Simulation summary

Ti3ReRh2 (space group P-3m1)
functional: r2SCAN
remark: the magnetic order is undecided
maximum local magnetic moment: 0.12 μ_B
net magnetization: 0.04 T
absolute spin polarisation at the Fermi level: 13 %
energy change from FM to the most stable non-FM ordering: 1 meV per magnetic atom

Mn4LaSi2 (space group Cmmm, No. 65)
functional: r2SCAN
maximum local magnetic moment: 3.75 μ_B
net magnetization: 0.00 T
absolute spin polarisation at the Fermi level: 0.00 %

CrZrGe2 (space group Pbam, No. 55)
functional: r2SCAN
maximum local magnetic moment: 2.72 μ_B
net magnetization: 0.00 T
absolute spin polarisation at the Fermi level: 0.00 %
energy change from FM to the most stable non-FM ordering: -73 meV per magnetic atom

Mn6Cu4Sr8O15S4 (space group C2/m, No. 12)
functional: r²SCAN+rVV10
remark: the magnetic order is undecided
maximum local magnetic moment: 3.32 μ_B
net magnetization: 0.17 T
absolute spin polarisation at the Fermi level: 52 %
energy change from FM to the most stable non-FM ordering: -10 meV per magnetic atom

WNb4Se10 (space group R3m, No. 160)
functional: r²SCAN+rVV10
remark: the magnetic order is undecided
maximum local magnetic moment: 0.53 μ_B
net magnetization: 0.12 T
absolute spin polarisation at the Fermi level: 67 %
energy change from FM to the most stable non-FM ordering: 0.0 meV per magnetic atom

GaVMn2 (space group Fm-3m, No. 225)
functional: r2SCAN
maximum local magnetic moment: 3.38 μ_B
net magnetization: 0.93 T
absolute spin polarisation at the Fermi level: 5 %
measured: ordered moment -1.28 μB (for Mn, 295 K, neutron diffraction at room temperature), saturation moment per atom 0.45 μB (polycrystal, 5 K, SQUID VSM magnetisation)

PtNiMn2Sb2 (space group I-42d, No. 122)
functional: r2SCAN
maximum local magnetic moment: 4.00 μ_B
net magnetization: 0.86 T
absolute spin polarisation at the Fermi level: 48 %
energy change from FM to the most stable non-FM ordering: 136 meV per magnetic atom

Ir3Ni3Ti2 (space group Pmmm, No. 47)
functional: r²SCAN+rVV10
maximum local magnetic moment: 0.33 μ_B
net magnetization: 0.10 T
absolute spin polarisation at the Fermi level: 18 %
energy change from FM to the most stable non-FM ordering: 4 meV per magnetic atom

GaFe15Ge4 (space group P4/mmm, No. 123)
functional: r2SCAN
maximum local magnetic moment: 2.74 μ_B
net magnetization: 1.82 T
absolute spin polarisation at the Fermi level: 18 %
energy change from FM to the most stable non-FM ordering: 45 meV per magnetic atom

Nb2Cr3Fe3Li4O16 (space group Cm, No. 8)
functional: r²SCAN+U
remark: the magnetic order is undecided
maximum local magnetic moment: 3.92 μ_B
net magnetization: 0.32 T
energy change from FM to the most stable non-FM ordering: -43 meV per magnetic atom

ScCu24Ba7O32 (space group Cm, No. 8)
functional: r²SCAN+U
remark: the magnetic order is undecided
maximum local magnetic moment: 0.63 μ_B
net magnetization: 0.11 T
absolute spin polarisation at the Fermi level: 47 %

Ni7Mg24LiO32 (space group P4/mmm, No. 123)
functional: r²SCAN+U
maximum local magnetic moment: 1.65 μ_B
net magnetization: 0.02 T
energy change from FM to the most stable non-FM ordering: -64 meV per magnetic atom

VMnCuO4 (space group Cmcm, No. 63)
functional: r²SCAN+U+rVV10
maximum local magnetic moment: 4.18 μ_B
net magnetization: 0.00 T
energy change from FM to the most stable non-FM ordering: -7 meV per magnetic atom

Pb31CoSe32 (space group P4/mmm)
functional: r²SCAN+rVV10
maximum local magnetic moment: 2.48 μ_B
net magnetization: 0.00 T
energy change from FM to the most stable non-FM ordering: -7 meV per magnetic atom

WMgLaCaO6 (space group Pc, No. 7)
functional: r²SCAN+U
maximum local magnetic moment: 0.42 μ_B
net magnetization: 0.10 T
energy change from FM to the most stable non-FM ordering: 1 meV per magnetic atom

Sr6Zn2O (space group P21/c)
functional: r²SCAN+rVV10
maximum local magnetic moment: 0.23 μ_B
net magnetization: 0.00 T
absolute spin polarisation at the Fermi level: 0.00 %
energy change from FM to the most stable non-FM ordering: -38 meV per magnetic atom

Sn4Nd2La3 (space group P2_1/c, No. 14)
functional: r²SCAN+rVV10
remark: 4f moments left out; the magnetic order is undecided
maximum local magnetic moment: 0.11 μ_B
net magnetization: 0.03 T
absolute spin polarisation at the Fermi level: 23 %

WTi2O6 (space group P2_1/c, No. 14)
functional: r²SCAN+U
remark: the magnetic order is undecided
maximum local magnetic moment: 0.95 μ_B
net magnetization: 0.24 T
energy change from FM to the most stable non-FM ordering: 0.0 meV per magnetic atom

Pt40RuFe15 (space group P1, No. 1)
functional: r2SCAN
maximum local magnetic moment: 3.46 μ_B
net magnetization: 0.95 T
absolute spin polarisation at the Fermi level: 50 %
energy change from FM to the most stable non-FM ordering: 22 meV per magnetic atom

Cr8Sc7LuTe8O48 (space group P-1, No. 2)
functional: r²SCAN+U
maximum local magnetic moment: 2.41 μ_B
net magnetization: 0.00 T
energy change from FM to the most stable non-FM ordering: -6 meV per magnetic atom

Nb12Li11O36 (space group P1, No. 1)
functional: r2SCAN
remark: the magnetic order is undecided
maximum local magnetic moment: 0.75 μ_B
net magnetization: 0.02 T
energy change from FM to the most stable non-FM ordering: 0.0 meV per magnetic atom

Zr2TcFe3 (space group P63/mmc)
functional: r2SCAN
maximum local magnetic moment: 2.58 μ_B
net magnetization: 0.00 T
absolute spin polarisation at the Fermi level: 0.00 %
energy change from FM to the most stable non-FM ordering: -19 meV per magnetic atom

ZnIr2Ta (space group I4/mmm, No. 139)
functional: r2SCAN
maximum local magnetic moment: 0.46 μ_B
net magnetization: 0.00 T
absolute spin polarisation at the Fermi level: 0.00 %

NbZrCrTe4 (space group Cm, No. 8)
functional: r2SCAN
maximum local magnetic moment: 3.55 μ_B
net magnetization: 0.00 T
absolute spin polarisation at the Fermi level: 0.00 %
energy change from FM to the most stable non-FM ordering: -22 meV per magnetic atom

Zn4NiCe (space group P-6m2, No. 187)
functional: r2SCAN
maximum local magnetic moment: 0.87 μ_B
net magnetization: 0.00 T
absolute spin polarisation at the Fermi level: 0.00 %
energy change from FM to the most stable non-FM ordering: -5 meV per magnetic atom

Co16SiO48C15 (space group R32, No. 155)
functional: r²SCAN+U
maximum local magnetic moment: 2.64 μ_B
net magnetization: 0.00 T
energy change from FM to the most stable non-FM ordering: -7 meV per magnetic atom

V3WO4(PO4)4 (space group P2)
functional: r²SCAN+rVV10
remark: the magnetic order is undecided
maximum local magnetic moment: 0.33 μ_B
net magnetization: 0.04 T
absolute spin polarisation at the Fermi level: 100 %
energy change from FM to the most stable non-FM ordering: 1 meV per magnetic atom

Ir3Fe2 (space group R-3m, No. 166)
functional: r2SCAN
maximum local magnetic moment: 3.08 μ_B
net magnetization: 0.00 T
absolute spin polarisation at the Fermi level: 0.00 %
energy change from FM to the most stable non-FM ordering: -61 meV per magnetic atom

Mo2VTi2 (space group I4/mmm, No. 139)
functional: r2SCAN
remark: the magnetic order is undecided
maximum local magnetic moment: 0.44 μ_B
net magnetization: 0.00 T
absolute spin polarisation at the Fermi level: 0.00 %
energy change from FM to the most stable non-FM ordering: -1 meV per magnetic atom

Ir2Nd5O12 (space group C2/m, No. 12)
functional: r2SCAN
remark: 4f moments left out
maximum local magnetic moment: 0.61 μ_B
net magnetization: 0.00 T
energy change from FM to the most stable non-FM ordering: -20 meV per magnetic atom

Ni7Sr3N4 (space group Immm, No. 71)
functional: r2SCAN
maximum local magnetic moment: 0.53 μ_B
net magnetization: 0.00 T
absolute spin polarisation at the Fermi level: 0.00 %
energy change from FM to the most stable non-FM ordering: -9 meV per magnetic atom

CoVP (space group Pnma, No. 62)
functional: r²SCAN+rVV10
maximum local magnetic moment: 1.19 μ_B
net magnetization: 0.00 T
absolute spin polarisation at the Fermi level: 0.00 %
energy change from FM to the most stable non-FM ordering: -29 meV per magnetic atom